DFT results

When the (001) SiSn surface [Pmma] (12.2 Å film, hydrogen-capped) is calculated with DFT-HSE06, the VBM depth below vacuum is 4.75 eV.
We ran RPBE on SrPbTi2O6 [I-42m] (remark: doubtful) and found that its formation enthalpy is -2.67 eV atom⁻¹.
When the (010) Al5PAs3Sb surface [Cm] (4.1 Å film) is calculated with DFT-r2SCAN, the surface energy is 0.65 J m⁻².
When CeNi2SiGe [I4mm] is calculated with PET-OMat-S (machine-learned potential), the Voigt–Reuss–Hill shear modulus is 50.82 GPa, the Hill-averaged Young's modulus is 133.7 GPa, the elastic stiffness coefficient c11 is 194.8 GPa, the elastic stiffness coefficient c12 is 75.59 GPa, the elastic stiffness coefficient c13 is 91.29 GPa and the elastic stiffness coefficient c33 is 180.3 GPa.
When a two-dimensional crystal of InS (indium monosulfide) [P63/mmc] (1 layer) is calculated with r²SCAN+D4, the VBM depth below vacuum is 6.69 eV.
When a (11-20)-oriented surface of Ga2S3 (gallium(III) sulfide) [R-3] (12.4 Å film) is calculated with r²SCAN+rVV10 (remark: doubtful: the cells may differ in a second way, such as a distortion that only some of them made, so their differences needn't come from the stated change), the surface energy is 0.00 J m⁻².
When the (110) surface of Al [Fm-3m] (7.1 Å film) is calculated with DFT-PBEsol, the work function is 4.02 eV. Experimentally, it has a work function of 4.28 eV (fcc, (110) face).
We ran PET-OMat-S+D3(BJ) (machine-learned potential) on the point defect Fe_Al in In2AlGaSSe3 [P3m1] (1 in 4) and found that its ΔE_sub is 1.61 eV.
We ran PBE+D3(BJ)+U on the (110) B3 zinc oxide surface (8.2 Å film) and found that its theoretical smallest valence-to-conduction band gap at the same k-point is 1.700 eV. Experimentally, bulk ZnO (zinc blende, F-43m) has a band gap of 3.27 eV.
We ran DFT (LDA) on Ba2ZrTiO6 [Fm-3m] and found that its Voigt–Reuss–Hill shear modulus is 113.3 GPa, its Hill-averaged Young's modulus is 282.4 GPa, its ΔE_mix vs. Pm-3m BaZrO3 and Pm-3m BaTiO3 is -3.819 meV atom⁻¹, its Poisson's ratio (Hill) is 0.246, its polycrystalline longitudinal elastic wave velocity vl is 7.238 km/s and its speed of sound (shear waves, polycrystal) is 4.201 km/s.
When the (100) PdNiGe2 surface [Pmn21] (3.6 Å film) is calculated with RPBE, the density of states within about 0.4 eV of the Fermi energy is 0.590 states/eV per atom.
When the (100) LaIrNiAs2 surface [P4/nmm] (8.7 Å film) is calculated with DFT-PBE, the surface energy is 0.93 J m⁻².
We ran DFT-PBE on the (11-20) ScAlN2 surface [P3m1] (10.0 Å film) and found that its electron affinity (EA) is 1.71 eV.
When a two-dimensional crystal of In2Te2S is calculated with DFT-PBE (remark: doubtful: the cell and its end members may not have kept one structure), the ΔE_mix vs. isostructural 2D In2S3 and 2D In2Te3 is 70.45 meV atom⁻¹.
We ran HSE06@PBE on a two-dimensional crystal of SnO2 (tin dioxide) [P63mc] (3 layers) and found that its theoretical smallest valence-to-conduction band gap at the same k-point is 3.930 eV. When bulk SnO2 (P42/mnm) is measured, the optical gap is 3.63 eV (powder, diffuse reflectance).
We ran DFT-PBEsol on the (001) fcc ruthenium surface (13.2 Å film) and found that its surface energy is 3.39 J m⁻².
We ran DFT-PBE on the point defect Ge_Sb (site 5 of 5) in Ga3In2Sb5 [R3m] (20% Ge) and found that its density of states within about 0.4 eV of the Fermi energy is 0.250 states/eV per atom.
We ran DFT-PBEsol on a (110)-oriented surface of TiS2 (titanium disulfide) [I-42d] (7.6 Å film) (remark: doubtful: the cells may differ in a second way, such as a distortion that only some of them made, so their differences needn't come from the stated change) and found that its electron affinity (EA) is 5.51 eV.
When the (010) surface of NaCoO2 [Pmmn] (8.6 Å film) is calculated with DFT-PBEsol, the magnetic moment per atom is 0.25 μB per atom.
When TaWS2Se2 [P-6m2] is calculated with PBE+D3(BJ) (remark: doubtful), the density of states within about 0.4 eV of the Fermi energy is 0.384 states/eV per atom.
We ran DFT-PBEsol on Ti substituting for Ga in Al3GaO6 [R3] (1 in 4) and found that its M_tot per cell is 0.999 μ_B and its maximum atom-resolved spin moment is 0.859 μ_B.
We ran PBEsol+D3(BJ) on Zn3GaAlO6 [R3m] and found that its theoretical largest spacing between adjacent energy levels near the Fermi level is 1.421 eV and its theoretical occupied-unoccupied gap is 1.421 eV.
When W2MoSi6 [C222] is calculated with PET-MAD-S 1.6 (machine-learned potential), the formation enthalpy is -0.30 eV atom⁻¹.
When the point defect P_Se (next to 3 Ti) in TiMoS2Se2 [P3m1] (1 in 8) is calculated with r²SCAN+rVV10 (remark: doubtful: it includes the strain energy of another functional's geometry), the ΔE_sub is 1.94 eV.
When the point defect Hf_Zr in ZrN (zirconium nitride) [Immm] (under +3% of biaxial strain in the (110) plane, 12.5% Hf) is calculated with DFT-PBEsol, the lattice parameter a is 3.152 Å, the b-axis length is 3.315 Å, the c lattice constant is 4.689 Å, the average bond length at the dopant site (6 nearest neighbors) is 2.277 Å and the per-atom volume change ΔV/V0 is -0.046 %.
When the point defect Si_As in Rb3As (rubidium arsenide) [P63/mmc] (1 in 6) is calculated with DFT-r2SCAN, the lattice parameter a is 6.114 Å, the c lattice constant is 10.83 Å, the average bond length at the dopant site (11 nearest neighbors) is 3.826 Å and the per-atom volume change ΔV/V0 is 1.892 %.
When a (110)-oriented surface of galena (lead sulfide) (10.6 Å film) is calculated with DFT-r2SCAN, the VBM depth below vacuum is 4.46 eV. When PbS (Fm-3m) is measured, the ionisation energy is 5 eV (photoemission threshold).
We ran DFT-PBE on the (100) surface of β-Ga2O3 [C2/m] (12.1 Å film) and found that its average nearest-neighbor distance is 1.889 Å, its slab thickness between the outermost nuclei is 10.21 Å and its minimum interatomic distance is 1.851 Å.
We ran SevenNet-0+D3(BJ) (machine-learned potential) on Cs2HF [R-3m] and found that its minimum optical phonon frequency ω_min at the Γ point (imaginary modes negative) is 41.83 1/cm.
We ran HSE06@PBE on a (11-20) film of ZnSiCS (about 8 Å thick (on the ordered crystal's own axes), with Se for the outermost S) and found that its VBM depth below vacuum is 5.27 eV.
When a sheet of Al5Ga3Te4Se4 is calculated with DFT-PBEsol (remark: doubtful), the electron affinity (EA) is 3.94 eV.
We ran DFT-PBEsol on YNi3Rh2 [P6/mmm] (remark: doubtful: the cell and its end members may not have kept one structure) and found that its ΔE_mix vs. P6/mmm YNi5 and P6/mmm YRh5 is 27.79 meV atom⁻¹.